Simulation summary

compound & space group & case & measured & functional & remark & result \\
\hline
Cd1 Sb1 & #61 & - & volume 28.46 Å³/atom (diffraction) & PBE+D3 & - & mean atomic volume 28.6 Å3/atom \\
D022 TiAl$_3$ & - & - & a = 3.844, c = 8.596 Å (D0_22) & OFR2 & - & lattice constant a 3.814 Å; lattice parameter c 8.533 Å \\
claudetite I (As$_2$O$_3$) & - & - & band gap 4.0 eV (monoclinic) & r²SCAN0 & - & calculated minimum direct band gap 6.49 eV \\
Ba3 Dy2 P4 S16 & #60 & on the r2SCAN structure & - & G0W0 and the Bethe-Salpeter equation, for the lowest exciton, which may be dark or indirect & 4f levels left out & calculated optical energy gap 3.76 eV \\
Ag1 Bi1 P2 Se6 & #148 & - & - & AM05 & it relaxed far from the starting structure & ΔE$_f$ -0.20 eV atom⁻¹ \\
zinc-blende InSb & - & - & highest zone-centre phonon 180 cm⁻¹ (zinc blende, Raman spectroscopy) & AM05 & without LO-TO splitting & maximum zone-center phonon frequency (no LO-TO splitting) 171 cm⁻¹ \\
alpha-Y & - & - & - & revPBE+D3 & - & local spin moment on Y 0.00 μB \\
Th3P4-type La$_3$Te$_4$ & - & - & - & SCAN & - & ΔE$_f$ -1.77 eV atom⁻¹ \\